DFT results

Formula & Symmetry & System & Method & Remark & Net magnetic moment [μB/atom] & measured \\
\hline
Ni2O3 & Cmcm & - & r2SCAN & - & 0.40 & - \\
RePtS3Se & P3m1 & on the lattice of TaPtS3Se & r²SCAN+rVV10 & - & 0.16 & - \\
Pt2Co3Ni2Al7 & P2/m & +3% shear strain between [010] and [100] & PBEsol & - & 0.12 & - \\
ErPO4 & I41/amd & - & HSE06 & - & 0.50 & - \\
SrCo3O4 & Cmmm & - & HSE06 & - & 0.62 & - \\
rock-salt CoO & Fm-3m & +1.6% biaxial strain in the (110) plane, other dimensions held & SOGGA & not the ground state & 1.42 & - \\
Ti4CoCu8Al3 & P4/mmm & +0.8% biaxial strain in the (001) plane & PBEsol & - & 0.22 & - \\
MnIrCoAl & P4222 & - & HSE06 & - & 1.30 & - \\
Cu2Ni2TeO6 & C2/m & - & PBEsol & - & 0.35 & - \\
GaCoF6 & R-3 & -1.5% uniaxial strain along [0001] & r2SCAN & - & 0.50 & - \\
Li4MnPd5 & P4/mmm & - & r2SCAN & not the ground state; doubtful: two programs disagree under PBEsol & 0.46 & - \\
Sr2NiO4 & I4/mmm & spins alternating (110) planes & PBEsol & - & 0.00 & - \\
VPbO2 & R-3m & - & r²SCAN+SOC & - & 0.45 & - \\
ordered TaMn2Ge0.5Si0.5 & P4/mmm & - & HSE06 & doubtful: it relaxed to a cell whose proportions differ from the given one's by over 8% & 1.43 & - \\
UAu2Si2 & I4/mmm & - & r2SCAN & - & 0.00 & - \\
Mn3Al5 & Cmmm & - & r2SCAN & - & 0.00 & - \\
Ba3Ta2CrO9 & P-3m1 & +2% uniaxial strain along [0001] & vdW-DF-cx & - & 0.13 & - \\
MoMnFeZn & F-43m & - & r²SCAN+SOC & doubtful & 1.22 & - \\
RuCo2Ni & Cm & +2.25% shear strain between [100] and [010] & LDA & - & 0.53 & - \\
VMnIrRh & Pmmm & +1.5% biaxial strain in the (001) plane & PBEsol & doubtful & 0.40 & - \\
Fe2CoMn3 & P2/m & - & AM05 & - & 0.00 & - \\
L12-ordered CoPt3 & - & +1% uniaxial strain along [001] & LDA (VWN) & - & 0.68 & unstrained Co0.25Pt0.75 (Pm-3m): saturation moment per atom 0.7 μB \\
CrRhNi2 & I-4m2 & - & r2SCAN & - & 0.00 & - \\
Hf5TaVC3 & P3m1 & - & r²SCAN+rVV10 & - & 0.18 & - \\